Simulation summary

Ga2ZrBr6 (space group P2_1/c, No. 14)
functional: r2SCAN+rVV10
atomic volume: 30.2 Å³ per atom

HfZr5 (space group Pmmm)
functional: r²SCAN
net magnetization: 0.00 μ_B/atom

TlPrHgTe3 (space group R3m)
functional: r2SCAN+rVV10
shear elastic modulus: 12 GPa
elastic modulus: 32.4 GPa

Ga2Cr3O8 (space group P1, No. 1)
functional: r2SCAN+U
atomic volume: 9.8 Å³ per atom

NaRuCl6 (space group R-3m, No. 166)
functional: r2SCAN+rVV10
formation energy per atom: -1.01 eV/atom

Na2AuSb (space group Cmcm, No. 63)
functional: PBE
net magnetization: 0.00 μ_B/atom

Pb2TiTcO6 (space group C2/m, No. 12)
functional: r²SCAN
atomic volume: 12.4 Å³ per atom

Hf2NbO5N (space group Cc)
functional: HSE06
calculated direct gap Eg^dir: 4.20 eV
mass per unit volume: 8.87 g cm⁻³

YMn4Cu4Al4 (space group I4/mmm, No. 139)
functional: r²SCAN
net magnetization: 0.00 μ_B/atom

Ba2Lu2S5 (space group Cmcm, No. 63)
functional: r2SCAN+rVV10
net magnetization: 0.00 μ_B/atom

Cs3TaTe4 (space group P-42_1c, No. 114)
functional: PBE
formation energy per atom: -0.84 eV/atom

Hf9Mo3Re2 (space group P6_3/mmc, No. 194)
functional: r²SCAN
formation energy per atom: -0.12 eV/atom

PbVO4 (space group I4_1/a, No. 88)
functional: r2SCAN+U
net magnetization: 0.00 μ_B/atom

Ca3NiMnO6 (space group R-3c)
functional: r²SCAN
mass per unit volume: 4.37 g cm⁻³
ΔE vs. competing phases: 1 meV/atom
cohesive energy of the solid: 5.42 eV/atom

LiMnO4 (space group Cmcm, No. 63)
functional: r2SCAN+U
calculated direct gap Eg^dir: 1.72 eV

LuB2C2 (space group Pbam, No. 55)
functional: r²SCAN
net magnetization: 0.00 μ_B/atom

SrLaDyMgS5 (space group Cmc21)
functional: PBE
formation energy per atom: -1.99 eV/atom

CrTiO3 (space group P2/m, No. 10)
functional: r2SCAN+U
mass per unit volume: 4.51 g cm⁻³
ΔE vs. competing phases: 62 meV/atom

SiO(OH)F (space group P2_12_12_1, No. 19)
functional: r2SCAN+rVV10
formation energy per atom: -2.52 eV/atom

Li3Ni4FeO8 (space group P-1, No. 2)
functional: r2SCAN+U
remark: the magnetic order is undecided
net magnetization: 0.31 μ_B/atom

ZrCo3Ni2 (space group P6/mmm, No. 191)
functional: PBE
formation energy per atom: -0.20 eV/atom

Sc6ZnGa (space group P-6m2, No. 187)
functional: r²SCAN
net magnetization: 0.34 μ_B/atom

VPO4 (space group I-4, No. 82)
functional: r2SCAN+U
maximum magnetic moment on an individual atom: 1.49 Bohr magnetons
saturation magnetization: 0.23 T
E(lowest non-FM order) − E(FM): 2.6 meV per magnetic atom
lab value: VPO4 (Cmcm): ordered moment 0.8 μB (for V, 2 K, neutron powder diffraction)

LuBiF6 (space group P-6m2, No. 187)
functional: HSE06
calculated electronic band gap: 6.97 eV

Tl3FeCl5 (space group I422)
functional: r2SCAN+U+rVV10
formation energy per atom: -1.17 eV/atom

V7B6S6 (space group R-3)
functional: PBE
shear elastic modulus: 111 GPa
elastic modulus: 262 GPa

WO3 (space group P4mm, No. 99)
functional: r2SCAN+rVV10
atomic volume: 13.8 Å³ per atom
lab value: WO3 (P21/c): volume 13.24 Å³/atom (diffraction)

NaTi2O2 (space group R-3m, No. 166)
functional: r²SCAN
formation energy per atom: -2.23 eV/atom

Ni2CoSe2 (space group C2, No. 5), double counting: fixed, kelvin: 600
functional: PBEsol+DMFT at 600 K with a fixed double counting, paramagnetic
charge gap of the paramagnetic DMFT solution: 0.0 eV
DMFT mass enhancement: 2.0
electronic specific heat coefficient γ per formula unit from dynamical mean-field theory: 22.9 mJ/(mol K²)
largest persistent on-site moment along one axis in the paramagnetic DMFT solution: 0.8 Bohr magnetons
largest DMFT instantaneous local moment m_inst along the spin quantisation axis: 1.59 Bohr magnetons

SrB2O3F2 (space group P212121)
functional: G0W0 with the Bethe-Salpeter equation (from r2SCAN)
remark: estimated for the indirect exciton, with the direct one at 10.52 eV
calculated G0W0+BSE optical gap: 9.98 eV

GeAs (space group I4mm)
functional: r2SCAN+rVV10
mass per unit volume: 6.09 g cm⁻³
ΔE vs. competing phases: 118 meV/atom
cohesive energy of the solid: 3.50 eV/atom
N(EF): 0.23 per eV per atom
lab value: density 6.1 g/cm³ (tetragonal high-pressure phase (distorted NaCl), quenched, X-ray density)

CoNi (space group P-6m2, No. 187), double counting: fixed, kelvin: 600
functional: PBEsol+DMFT at 600 K with a fixed double counting, paramagnetic
charge gap of the paramagnetic DMFT solution: 0.0 eV
DMFT mass enhancement: 2.2
electronic specific heat coefficient γ per formula unit from dynamical mean-field theory: 37.3 mJ/(mol K²)
largest persistent on-site moment along one axis in the paramagnetic DMFT solution: 0.9 Bohr magnetons
largest DMFT instantaneous local moment m_inst along the spin quantisation axis: 1.66 Bohr magnetons